Compound & Symmetry & Functional & Remark & Result & measured \\
\hline
NbBr5 & P-1 & SCAN & - & lattice parameter along the a axis 6.637 Å; lattice constant b 7.205 Å; lattice constant c 9.776 Å; lattice angle α 109.07 °; unit-cell angle β 90.86 °; γ 116.16 ° & - \\
Cs2 P2 Se6 Sn1 & P2$_1$/c & LAK & it relaxed far from the starting structure & lattice parameter along the a axis 10.299 Å; lattice constant b 12.799 Å; lattice constant c 11.780 Å; unit-cell angle β 94.01 ° & - \\
Ba1 O5 Tm2 Zn1 & Pnma & PBE+D3 & - & lattice parameter along the a axis 12.186 Å; lattice constant b 5.650 Å; lattice constant c 6.987 Å & a = 12.255, b = 5.678, c = 7.019 Å (diffraction, on the paper's own axes) \\
AuSe & C2/m & optB86b-vdW & - & lattice parameter along the a axis 8.092 Å; lattice constant b 3.744 Å; lattice constant c 6.429 Å; unit-cell angle β 107.63 ° & a = 8.355, b = 3.663, c = 6.262 Å (X-ray diffraction, on the paper's own axes) \\
potassium metasilicate & P2$_1$/c & RPBE & it relaxed far from the starting structure & lattice parameter along the a axis 6.435 Å; lattice constant b 13.703 Å; lattice constant c 16.269 Å; unit-cell angle β 108.41 ° & - \\
rock-salt rubidium fluoride & Fm$\bar{3}$m & r2SCAN+rVV10 & - & lattice parameter along the a axis 5.588 Å & a = 5.64 Å (cF8) \\
alpha-VIr & Cmmm & optB86b-vdW & - & lattice parameter along the a axis 5.787 Å; lattice constant b 6.713 Å; lattice constant c 2.797 Å & a = 5.791, b = 6.756, c = 2.796 Å (diffraction, on the paper's own axes) \\
K2 S5 Sn2 & C2/c & optB86b-vdW & - & lattice parameter along the a axis 11.079 Å; lattice constant b 7.714 Å; lattice constant c 11.642 Å; unit-cell angle β 108.00 ° & - \\